| Formula | Space group | Case | Functional | Volume [Å³ per atom] | measured |
|---|---|---|---|---|---|
| tetragonal YBaCuFeO$_{5}$ | No. 99 | +1.2% (001) biaxial strain | CHGNet 0.3.0 (machine-learned potential) | 13.8 | - |
| tetragonal MoVN$_{2}$ | No. 123 | under 15 GPa | PBEsol | 8.9 | - |
| orthorhombic VNbO$_{4}$ | No. 65 | - | PET-OMat-S (machine-learned potential) | 11.6 | - |
| Ba2Ti2Se3Te3 | P-6m2 | at 2 GPa | SevenNet-l3i5 (machine-learned potential) | 28.2 | - |
| Ge5SiN8 | I-4 | -1.5% biaxial strain in the (001) plane | MACE-MPA-0+D3(BJ) (machine-learned potential) | 11.1 | - |
| trigonal Pb$_{3}$SeTe$_{2}$ | No. 164 | under 1 GPa | PBE | 32.6 | - |
| YSc2In3N6 | Cm | - | PBEsol | 12.4 | - |
| orthorhombic GeSi$_{3}$O$_{8}$ | No. 65 | - | TPSS | 8.3 | - |
| cubic Cd$_{2}$YNbO$_{6}$ | No. 225 | - | PBEsol | 13.9 | - |
| tetragonal La$_{2}$CuMg | No. 123 | - | MACE-MPA-0 (machine-learned potential) | 27.4 | - |
| rhombohedral Co$_{2}$PF | No. 166 | under 2 GPa | PET-OMAD-S (machine-learned potential) | 9.9 | - |
| C15 TaV$_{2}$ | - | uniaxial strain ∥ [001]: -1% | MACE-MPA-0 (machine-learned potential) | 15.1 | unstrained TaV2 (Fd-3m): volume 15.29 Å³/atom (diffraction) |
| bismuthinite (Bi2S3) | Pnma | - | PBE+D3(BJ) | 24.2 | volume 25.36 Å³/atom (diffraction) |
| monoclinic AlB$_{7}$N$_{8}$ | No. 8 | - | r2SCAN+D3(BJ) | 9.6 | - |
| SnSiO4 | Cmmm | at 6 GPa | MACE-MPA-0 (machine-learned potential) | 10.0 | - |
| monoclinic HfTi$_{5}$C$_{3}$N$_{3}$ | No. 6 | - | PET-OMat-S (machine-learned potential) | 10.3 | - |
| trigonal RuCu$_{2}$Al$_{6}$ | No. 164 | - | PET-OMat-S (machine-learned potential) | 16.4 | - |
| monoclinic ZrTiSi$_{2}$ | No. 11 | -0.5% (100) biaxial strain | PBE | 16.3 | - |
| W6Mo | Fmmm | - | EAM (force field) | 15.8 | - |
| monoclinic Cr$_{2}$VAs$_{2}$I$_{2}$ | No. 12 | uniaxial strain ∥ [001]: +1.6% | PBEsol | 22.6 | - |
| rhombohedral Ta$_{4}$NbC$_{5}$ | No. 166 | uniaxial strain ∥ [0001]: -1% | PBE | 11.2 | - |
| In3PAs2 | Imm2 | - | GFN1-xTB (tight binding) | 27.5 | - |
| hexagonal VHI | No. 194 | under 2 GPa | PET-OMat-S (machine-learned potential) | 22.3 | - |
| GaAs | P63/mmc | - | PET-MAD-S 1.6 (machine-learned potential) | 19.2 | GaAs (F-43m): volume 22.59 Å³/atom (diffraction) |